Crystal & Space group & Case & Functional & Remark & Result & experiment \\
\hline
rhombohedral strontium orthovanadate (Sr$_{3}$V$_{2}$O$_{8}$) & R-3m & Br substituting for O ($\mathrm{Br_{O}}$) (2-fold site), 1 in 16 & PBEsol+U & doubtful: the cell's symmetry or starting geometry may have kept it from a lower structure & calculated widest gap in the density of states around E$_{F}$ 2.727 eV; calculated E$_{gap}$ (HOMO-LUMO) 0.000 eV & undoped Sr3V2O8 (R-3m): band gap 3.75 eV (powder, UV-vis diffuse reflectance) \\
SrBi2O4 & C2/m & Rh substituting for Bi (site 2 of 2), 1 in 8 & r²SCAN+D3(BJ) & - & calculated widest gap in the density of states around E$_{F}$ 0.925 eV; calculated E$_{gap}$ (HOMO-LUMO) 0.925 eV & - \\
monoclinic HPbSeBr & C2/m & - & HSE06 & - & calculated widest gap in the density of states around E$_{F}$ 2.349 eV; calculated E$_{gap}$ (HOMO-LUMO) 2.349 eV & - \\
delafossite copper(I) aluminate & R-3m & Pb substituting for Al ($\mathrm{Pb_{Al}}$), 1 in 13 & HSE06 & - & calculated widest gap in the density of states around E$_{F}$ 1.476 eV; calculated E$_{gap}$ (HOMO-LUMO) 1.139 eV; M$_{tot}$ per cell 1 Bohr magnetons; maximum atom-resolved spin moment 0.213 Bohr magnetons & - \\
AgCuS & Cmcm & neutral Cu-on-Ag antisite, 24-atom cell & DD-r²SCANH & - & calculated widest gap in the density of states around E$_{F}$ 1.017 eV; calculated E$_{gap}$ (HOMO-LUMO) 1.017 eV & undoped AgCuS (room-temperature orthorhombic (beta), Cmc21): band gap 0.9 eV (optical diffuse reflectance) \\
monoclinic CsHf$_{2}$Br$_{9}$ & P2/c & S substituting for Br ($\mathrm{S_{Br}}$) (site 2 of 5), 1 in 36 & HSE06 & - & calculated widest gap in the density of states around E$_{F}$ 1.997 eV; calculated E$_{gap}$ (HOMO-LUMO) 1.997 eV; M$_{tot}$ per cell 1 Bohr magnetons; maximum atom-resolved spin moment 0.624 Bohr magnetons & - \\
tetragonal Rb$_{3}$ZnH$_{5}$ & I4/mcm & Sb substituting for Zn ($\mathrm{Sb_{Zn}}$), 1 in 4 & HISS & doubtful & calculated widest gap in the density of states around E$_{F}$ 1.608 eV & - \\
orthorhombic In$_{5}$Al$_{2}$PAs$_{6}$ & Imm2 & Sn substituting for In ($\mathrm{Sn_{In}}$) (site 2 of 5), 1 in 10 & HSE06 & - & calculated widest gap in the density of states around E$_{F}$ 0.657 eV; calculated E$_{gap}$ (HOMO-LUMO) 0.000 eV & - \\